DFT results

Formula, Symmetry, System, observed, Method, Remark, Result
Co4Sb3AsS4, P1, -, -, DFT-r2SCAN, doubtful, reciprocal of the direction-averaged inverse hole effective mass 0.539 m_e
PbSe2, I4/mcm, -, -, DFT-r2SCAN, -, V/N 27 Å³ per atom
SO2, Aea2, at 2 GPa, SO2 (Aea2) at ambient pressure: highest zone-centre phonon 1322 cm⁻¹ (infrared absorption), PET-OMAD-S+D3(BJ) (machine-learned potential), without LO-TO splitting, ω_max(Γ) 1266 cm⁻¹
Ti2GaN, R-3m, -, -, DFT-r2SCAN, -, lowest zone-center optical phonon frequency (negative if imaginary) 133.8 cm⁻¹
NiSc2S4, C2/m, -, -, optB86b-vdW, not the ground state, reciprocal of the direction-averaged inverse hole effective mass 0.947 m_e; largest local magnetic moment (spin contribution) 1.234 Bohr magnetons
MgBeGe2P4, I-4, -, -, DD-RSH-CAM, -, calculated electronic band gap 1.9 eV
NbW2CN2, Amm2, -, -, PET-OMAD-S (machine-learned potential), -, V/N 10 Å³ per atom
SrHfV2O8, P-3m1, -, -, TM, -, V/N 15 Å³ per atom
CaScZn4, F-43m, -, -, PET-OMat-S (machine-learned potential), -, lowest zone-center optical phonon frequency (negative if imaginary) 91.71 cm⁻¹
Sr4AsBiO, I4mm, -, -, DFT-PBEsol, doubtful, static dielectric constant ε_0 22
CdRh2Al, Fm-3m, on the lattice of CdRh2In, -, HISS, -, calculated electronic band gap 0.0 eV
Hg4SSeTe2, P3m1, -, -, PET-MAD-S 1.6 (machine-learned potential), -, V/N 32 Å³ per atom
Zn2InAl2, I4/mmm, -, -, DFT-r2SCAN, -, E_form 0.1 eV atom⁻¹
TaNb2Au6, R-3m, -, -, PET-MAD-S 1.6 (machine-learned potential), -, lowest zone-center optical phonon frequency (negative if imaginary) 43.49 cm⁻¹
AuPS2, Pm, -1% biaxial strain in the (100) plane, -, rVV10, -, strain-induced change in total energy 1.645 meV per atom; average in-plane stress (tensile positive) -1.174 GPa
BeCdSn2SbAs3, Cm, -3.6% biaxial strain in the (001) plane, -, SevenNet-0 (machine-learned potential), -, strain-induced change in total energy 11.84 meV per atom; average in-plane stress (tensile positive) -1.945 GPa
Al6P5As, C222, +0.8% uniaxial strain along [010], -, DFT-r2SCAN, -, "strain-induced change in total energy 0.385 meV per atom; σ (uniaxial, tension positive) 0.748 GPa"
NbW3Al4, Pm, -, -, DFT-r2SCAN, without LO-TO splitting, ω_max(Γ) 358 cm⁻¹
AgCu2I4, P-42m, "+2.4% biaxial strain in the (001) plane, other dimensions held", -, GFN1-xTB (tight binding), -, calculated electronic band gap 0.0 eV
HfTiTe4, P2/m, at 1.5 GPa, -, BEEF-vdW, -, density of electronic states g(E) within roughly 0.2 eV on either side of the Fermi level 0.392 states/eV per atom
MgScCu, Cmcm, on the lattice of MgScPt, -, DFT-HSE06, -, calculated electronic band gap 0.0 eV
In3Te, R-3m, -, -, PBEsol+D3(BJ), -, density of electronic states g(E) within roughly 0.2 eV on either side of the Fermi level 0.407 states/eV per atom; ⟨v_F⟩ 9.614 10⁵ m/s
Zr4SiGe7, Cm, -, -, PET-MAD-S 1.6 (machine-learned potential), -, bulk modulus K 105 GPa
BaBeAsH, P3m1, -, -, DFT-PBEsol, without LO-TO splitting, ω_max(Γ) 1480 cm⁻¹
Ti8Fe2ZnCd, I4/mmm, -, -, MS-PBEl, -, density of electronic states g(E) within roughly 0.4 eV on either side of the Fermi level 0.719 states/eV per atom
Hf3TaBi2P2, P3m1, -, -, DFT (LDA), -, density of electronic states g(E) within roughly 0.2 eV on either side of the Fermi level 0.312 states/eV per atom
VW3, Fm-3m, -, -, DFT-HSE06, -, density of electronic states g(E) within roughly 0.2 eV on either side of the Fermi level 0.324 states/eV per atom; ⟨v_F⟩ 8.526 10⁵ m/s
Na3AuO, Pm-3m, +1% biaxial strain in the (001) plane, -, DFT-PBEsol, -, calculated electronic band gap 1.0 eV
Cs2AsCl5, I4mm, -, -, PET-MAD-S 1.6 (machine-learned potential), -, lowest zone-center optical phonon frequency (negative if imaginary) 44.44 cm⁻¹
Ga3ScO6, R-3, -, -, BEEF-vdW, -, V/N 11 Å³ per atom
RuCoAl, Cmcm, -1.6% biaxial strain in the (001) plane, -, HSE12, -, calculated electronic band gap 0.0 eV
MoSiGe, P3212, -0.75% biaxial strain in the (0001) plane, -, DFT-PBEsol, -, lowest zone-center optical phonon frequency (negative if imaginary) 151.6 cm⁻¹